compound, symmetry, system, expt., method, remark, result
MoAlSb, I4mm, -, -, r²SCAN+D3(BJ)+SOC, -, D(E) averaged from about 0.2 eV below to about 0.2 eV above EF 0.088 states/eV per atom
Ta2Se3 (tantalum selenide), "P2_1/m, monoclinic", -3% (010) biaxial strain, -, PBEsol, without LO-TO splitting, highest-frequency Γ mode without LO–TO splitting 291 cm^-1
Tl2Ga2S3Te, P3m1, at 0.5 GPa, -, HSE06+D3(BJ), -, theoretical minimum direct band gap 0.707 eV
Ta-Nb-W compound Ta3NbW4, "Cmmm, orthorhombic", -, -, r2SCAN, -, ρ(300 K) 7 uOhm cm
ZrTiPbO2, Cmcm, -, -, r²SCAN+rVV10, -, volume per atom 16 Å³/atom
1T-CrTe2, P-3m1, -, -, LDA, -, lowest ω_opt(Γ) (< 0 if imaginary) 108.4 cm^-1
Ti3TaNb2Mn3Ru3, "Cmm2, orthorhombic", -, -, PBEsol, -, volume per atom 14 Å³/atom
Hg2Cd3S4Se, "R3m, rhombohedral", +3% (0001) biaxial strain, -, LDA, -, volume per atom 26 Å³/atom
AgCuHgGeTe4, "I-4, tetragonal", -, -, PET-OMat-S (machine-learned potential), -, B0 42 GPa
Pb6CdS7 (lead cadmium sulfide), "I4/mmm, tetragonal", -, -, r²SCAN+rVV10, -, volume per atom 26 Å³/atom
Ir-Zn-Al compound Ir2ZnAl, "P4/mmm, tetragonal", -, -, SevenNet-0 (machine-learned potential), -, polycrystalline shear modulus in the Voigt-Reuss-Hill approximation 34.32 GPa; E_VRH 98.25 GPa; C11 284.5 GPa; C12 260.9 GPa; C13 218.3 GPa; C33 237.5 GPa
VPdS2 (vanadium palladium sulfide), "R-3m, rhombohedral", -, -, SOGGA, -, volume per atom 15 Å³/atom
Al, R-3m, -, -, SG4, -, D(E) averaged from about 0.4 eV below to about 0.4 eV above EF 0.390 states/eV per atom; largest normal-mode wavenumber at the simulation cell's Brillouin-zone center 282.2 cm^-1
Sc2In2AlN5, R-3m, at 4.5 GPa, -, r2SCAN, -, unit-cell parameter a 3.161 Å; c-axis lattice parameter 38.40 Å; mass density 6.243 g cm⁻³; average nearest-neighbor distance 2.212 Å; minimum first-shell distance around In 2.279 Å; longest In–neighbour distance in the first coordination sphere 2.283 Å
ZrPb3O8 (zirconium lead oxide), "C222, orthorhombic", -, -, revTPSS, doubtful: it includes the strain energy of another functional's geometry, E_f -1.5 eV atom⁻¹
Zr4NiCu, I422, -, -, mBEEF, -, D(E) averaged from about 0.2 eV below to about 0.2 eV above EF 1.021 states/eV per atom
L10 NiPt, "P4/mmm, tetragonal", -, "Ni0.5Pt0.5 (alloy, Fm-3m): ordered moment = 0.28 μB (for Ni, magnetic diffuse neutron scattering)", r2SCAN, -, D(E) averaged from about 0.2 eV below to about 0.2 eV above EF 0.998 states/eV per atom; mean Fermi velocity ⟨vF⟩ 4.111 10⁵ m/s; DOS spin polarization near EF -62.06 %; highest spin moment of any atom 0.947 μB
gamma-TeO2, P212121, -3.6% uniaxial strain along [100], "unstrained TeO2 (P41212): static permittivity = 23.4 (single crystal, 298 K)", PBEsol, -, εs 20
Li2MgH4 (lithium magnesium hydride), "I4/mmm, tetragonal", -, -, DD-RSH-CAM, -, theoretical minimum direct band gap 6.496 eV
Ru-Al compound RuAl2, "Fddd, orthorhombic", +0.5% (100) biaxial strain, "unstrained RuAl2 (Fddd): band gap = 0.3 eV (polycrystal, 95% dense, Arrhenius fit of resistivity above 500 K)", rMGGAC, -, theoretical bandgap energy 0.5 eV
Li3BiS4 (lithium bismuth sulfide), "I-42m, tetragonal", -, -, PBEsol, -, C33 37.71 GPa; C44 17.20 GPa; largest normal-mode wavenumber at the simulation cell's Brillouin-zone center 402.1 cm^-1; Voigt-Reuss-Hill Poisson ratio ν_VRH 0.340; isotropic aggregate VP 3.616 km/s; S-wave velocity of the polycrystalline material 1.783 km/s
Pt-Cu-In compound Pt2CuIn, "I4/mmm, tetragonal", -, -, HISS+SOC, -, theoretical bandgap energy 0.0 eV
AuAgCl6 (gold silver chloride), "P312, trigonal", -, -, LDA, -, volume per atom 21 Å³/atom
Pb4Bi2O (lead bismuth oxide), "I4/mmm, tetragonal", with the lattice vectors of Ca4Bi2O, -, r2SCAN, -, lowest ω_opt(Γ) (< 0 if imaginary) -177.6 cm^-1